Calculations on hexagonal RbTiBr3 (P63/mmc) ((11-20) biaxial strain, ε_∥ = -2.4%, ε_⊥ = 0) with PBEsol+DMFT yield a computed energy gap of 0.00 eV.
With TM, we obtain for trigonal RbPtO6I (P312) a ΔE_f of -0.85 eV atom⁻¹.
With LAK, we obtain for orthorhombic Nb5Mo (Cmmm) a density of electronic states g(E) within roughly 0.2 eV on either side of the Fermi level of 1.196 states/eV per atom.
With PBEsol, we obtain for orthorhombic Co2C (Pnnm) an average volume per atom of 8.8 Å3/atom. In experiments on Co2C (Pnnm), the volume is 9.38 Å³/atom (diffraction).
Calculations on K2CdGeO4 (I-4) with r2SCAN yield a lowest ω_opt(Γ) (< 0 if imaginary) of 78.85 cm^-1.
With LDA, we obtain for rhombohedral ZnCN2 (R-3m) (remark: doubtful) an average electron effective mass of 0.67 m₀.
With LDA, we obtain for cubic Ba3SiO (Pm-3m) an average volume per atom of 29.0 Å3/atom.
Calculations on orthorhombic CTe2 (Pnma) with mBJ yield a computed direct gap E_g,dir of 1.232 eV.
Calculations on TiMn2Te6 (C2/m) with r2SCAN+rVV10 (remark: doubtful: it includes the strain energy of another functional's geometry) yield a ΔE_f of -0.50 eV atom⁻¹.
Calculations on rhombohedral BiAt3 (R-3) with rev-vdW-DF2 yield a bulk modulus B_0 of 12 GPa.
With HSE06+D3, we obtain for hexagonal B2Cl3I3 (P-6) (under 1.5 GPa pressure) an average volume per atom of 31.2 Å3/atom.
With rVV10, we obtain for NbSn2Se6 (C2/m) (at 1.5 GPa) a density of electronic states g(E) within roughly 0.2 eV on either side of the Fermi level of 0.254 states/eV per atom.